Calculations on the (001) face of monoclinic RhLaGe in C2/m (20.7 Å thin film) with optPBE-vdW (remark: doubtful: it includes the strain energy of another functional's geometry) yield a surface formation energy of 0.90 J/m^2.
With r2SCAN, we obtain for Bi substituting for Mg in Li2MgBr4 in Cmmm (1 in 8) a net spin magnetization integrated over the cell of 1 μB.
Calculations on a neutral vacant B site (Va_B) (site 2 of 2) in rhombohedral Ga₃B₂P₅ in R3m (vs. pure elements, 30 atoms/cell) with WC (remark: doubtful: it includes the strain energy of another functional's geometry) yield a defect formation enthalpy ΔHf of 1.26 eV.
With r2SCAN, we obtain for orthorhombic VK₂Cl₃F in Immm (remark: not the ground state) a hole effective mass (harmonic mean over directions) of 2.369 mₑ and a max. atomic spin moment ms of 2.375 μB.
In the lab, In2O3 (Ia-3) shows a formation enthalpy of -925.8 kJ/mol (298 K, Kubaschewski thermochemical tables). With TM, we obtain for In2O3 in C2/m (remark: doubtful: it includes the strain energy of another functional's geometry) a heat of formation of -1.68 eV atom⁻¹.
With PBEsol, we obtain for neutral antisite Cu on the Si sublattice (Cu_Si) in tetragonal Cu₂SiSe₄ in I-42m (supercell of 35 atoms) a DOS within ~0.4 eV of EF of 0.666 states/eV per atom.
With OFR2, we obtain for the (001) surface of Ca2BN2F in Pnma (14.9 Å film) an IP of 4.39 eV.
With HSE06, we obtain for the (010) face of monoclinic WCs₂O₂F₄ in C2/m (9.2 Å thin film) a conduction band minimum below the vacuum level of 2.83 eV.
With LDA, we obtain for Cu3SbTe4 in I-42m a DOS within ~0.2 eV of EF of 0.384 states/eV per atom.
Calculations on N substituting for S in Pu2O2S in P-3m1 (1 in 6) with PBEsol yield a unit-cell parameter a of 3.792 Å, a lattice parameter c of 6.403 Å, a ⟨dNN⟩ (dopant site, 6-fold coordination) of 2.637 Å and a relative variation of the volume per atom of -3.079 %.
Calculations on a neutral Se vacancy (site 4 of 4) in Ga3AlSe4 in P63mc (48-atom cell, from the pure elements) with mBEEF (remark: doubtful: it includes the strain energy of another functional's geometry) yield a defect formation enthalpy ΔHf of 2.88 eV.
Calculations on a neutral vacant Se site (Va_Se) (site 5 of 7) in trigonal ZrHf₃Se₇Te in P3m1 (vs. pure elements, 36 atoms/cell) with vdW-DF-cx (remark: doubtful: it includes the strain energy of another functional's geometry) yield a defect formation enthalpy ΔHf of 3.97 eV.
With r2SCAN, we obtain for monoclinic Mo₂SrS₆ in C2/m an electron effective mass m* of 0.48 mₑ.
With SevenNet-0 (machine-learned potential), we obtain for orthorhombic ZnMg₃SeS₂Te in Pmm2 a V/N of 25.7 A^3/atom.
Calculations on Ba2SiSe3S in P21 with PBEsol (remark: doubtful) yield an electron effective mass m* of 0.52 mₑ.
Calculations on the (100) face of tetragonal AgTi₂ in I4/mmm (7.3 Å thin film) with PBEsol yield a DOS within ~0.2 eV of EF of 1.403 states/eV per atom.
Calculations on P substituting for Te (P_Te) in trigonal AlZr₆Te₂ in P31m (1 of 6 replaced) with r2SCAN yield a DOS within ~0.4 eV of EF of 0.646 states/eV per atom.
Calculations on the (100) surface of ScCuSe2 in C2/m (12.5 Å film) with r2SCAN yield a calculated energy gap of 0.83 eV.
With HSE06, we obtain for orthorhombic LaAsS in Pnma (remark: doubtful: the k-points may have missed a band edge, or a crossing of bands) a calculated energy gap between occupied and unoccupied states of 0.081 eV.
Calculations on tetragonal HgNaRb₂F₆ in I4/m with vdW-DF3-opt2 yield a DOS within ~0.2 eV of EF of 0.794 states/eV per atom.
Calculations on Mn substituting for Cr in YCr4Cu3O12 in Im-3 (1 in 8) with r2SCAN (remark: doubtful) yield a DOS within ~0.4 eV of EF of 0.423 states/eV per atom, a spin polarization ratio near the Fermi energy of 22.79 %, a net spin magnetization integrated over the cell of 14.76 μB and a max. atomic spin moment ms of 2.593 μB.
Calculations on Ge substituting for Pb (Ge_Pb) (site 2 of 2) in monoclinic PTO in C2/c (1 of 8 replaced) with RS-DDH yield a calculated widest band gap in the vicinity of the Fermi level of 4.068 eV and a calculated energy gap between occupied and unoccupied states of 4.068 eV.
With HSE06, we obtain for monoclinic PbGeSe₂ in Cm (remark: doubtful: it includes the strain energy of another functional's geometry) an energy of mixing ΔE_mix (reference states: GeSe and PbSe, both in space group R-3m) of 39.01 meV per atom.
With PET-OMat-S (machine-learned potential), we obtain for monoclinic CdAgCuI₄ in C2 a V/N of 37.2 A^3/atom.